{"compound": "HfTa₂TiO₈", "space_group": "Cmm2", "method": "PW91", "net magnetic moment μ [Bohr magnetons per atom]": 0.1}
{"compound": "rock-salt PbSe", "space_group": "Fm-3m", "system": "at 1 GPa", "method": "DFT-r2SCAN", "cell volume per atom [A^3/atom]": 29, "observed": "PbSe (Fm-3m) at ambient pressure: volume = 28.45 Å³/atom (120 K, diffraction)"}